r2SCAN run on C1 Ga2 Hf6 [P4/mmm], on the lattice of Ti6Ga2C finished: near-Fermi-level density of states (DOS, window half-width ≈ 0.2 eV) = 0.569 states/eV per atom, shear modulus (VRH average) = 120.0 GPa, polycrystalline Young's modulus (Hill) = 312.4 GPa, elastic stiffness constant C11 = 467.6 GPa, elastic stiffness constant C12 = 168.4 GPa, elastic stiffness constant C13 = 192.9 GPa
TM run on Cr1 Fe4 V5 [P4/mmm] (remark: doubtful) finished: spin polarization near EF = 56.97 %
HSE06 run on Ba2 O6 Sb1 Tl1 [Fm3̄m] finished: mean atomic volume = 14.8 A^3/atom
AM05 run on PuRu [Pm-3m] (remark: doubtful) finished: total magnetic moment per atom = 2.13 μ_B/atom
mBEEF run on Al1 Mg1 Ni2 [P4/mmm] finished: calculated E_gap = 0.00 eV
r2SCAN run on monoclinic scandium oxide fluoride, -1% biaxial strain in the (001) plane finished: a = 5.131 Å, b-axis length = 5.107 Å, unit cell dimension c = 5.280 Å, D_calc = 3.888 g/cc, average distance from each atom to its closest neighbor = 2.083 Å, d_min(F–first shell) = 2.123 Å [expt.: ScOF (P21/c): a = 5.167, b = 5.147, c = 5.248 Å (experimental cell quoted from Mater. Res. Bull. 14, on the paper's own axes)]
r2SCAN run on CsRhS2 [R-3m] finished: lowest Γ-point phonon frequency excluding acoustic modes (imaginary reported as negative) = 66.42 cm⁻¹
r2SCAN+D3(BJ) run on C₁₈H₁₂N₄ [P1̄], +3% biaxial strain in the (001) plane, other dimensions held (remark: doubtful) finished: effective mass of electrons = 1.34 m_0
HSEsol run on Rh1 W1 [Pmma] finished: near-Fermi-level density of states (DOS, window half-width ≈ 0.4 eV) = 0.410 states/eV per atom
LDA run on Co1 Cu1 Ru1 Ti1 [Pmmm] finished: orbital magnetic moment of the most magnetic element = 0.084 μB
LDA run on Al1 Mo2 Ti3 [P4/mmm] (remark: doubtful: it includes the strain energy of another functional's geometry) finished: ΔHf = -0.24 eV per atom
r2SCAN+rVV10 run on PdSiSe3 [C2/m], -2% uniaxial strain along [100] finished: maximum first-shell bond length around silicon = 2.306 Å
PET-MAD-S 1.6 (machine-learned potential) run on Hf2 Hg3 Rh1 [P4mm] finished: compression modulus = 104 GPa
r2SCAN run on Au1 Fe4 Hf5 [P4/mmm] finished: compression modulus = 174 GPa
PBEsol run on C4 V1 Zr4 [I4/m] finished: elastic stiffness constant C13 = 91.14 GPa, elastic stiffness constant C33 = 434.7 GPa, elastic stiffness constant C44 = 113.0 GPa, maximum spin magnetic moment on a single atom = 0.490 μB, Poisson's ratio (Voigt–Reuss–Hill average) = 0.220, longitudinal acoustic velocity (polycrystalline average) = 7.619 km/s
HISS run on Lu1 Mn2 Sn2 [I4/mmm], -4.5% biaxial strain in the (100) plane (remark: not the ground state) finished: total magnetic moment per atom = 0.00 μ_B/atom
r2SCAN run on MoFe5 [P-62m] (remark: doubtful) finished: near-Fermi-level density of states (DOS, window half-width ≈ 0.2 eV) = 1.128 states/eV per atom, spin polarization near EF = -43.73 %, maximum spin magnetic moment on a single atom = 2.196 μB
WC run on B2 CoGa [Pm3̄m], at 5 GPa finished: mean atomic volume = 11.4 A^3/atom [expt.: CoGa (Pm-3m) at ambient pressure: volume 11.92 Å³/atom (diffraction)]
LDA run on Ag4 S6 Se1 Te1 [P1] finished: calculated minimum direct energy gap = 1.097 eV
r2SCAN run on CoN [F-43m] finished: a = 4.220 Å, D_calc = 6.448 g/cc, average distance from each atom to its closest neighbor = 1.827 Å, d_min(N–first shell) = 1.827 Å, maximum first-shell bond length around nitrogen = 1.827 Å [expt.: a = 4.28 Å (powder, X-ray diffraction)]
MACE-MPA-0+D3(BJ) (machine-learned potential) run on Ca1 H1 Mg1 P1 [R3̄m] finished: ΔHf = -0.87 eV per atom
r2SCAN run on Cu3 Pt2 [I4/mmm], on the lattice of Au2Cu3 finished: average distance from each atom to its closest neighbor = 2.604 Å, avg. NN distance at the Pt site (14 neighbors) = 2.812 Å
HSE12 run on copper germanium sulphide [Cm] finished: near-Fermi-level density of states (DOS, window half-width ≈ 0.4 eV) = 0.108 states/eV per atom
PET-OMat-S (machine-learned potential) run on Sc5Ir4Ga [P4/mmm] finished: mean atomic volume = 17.2 A^3/atom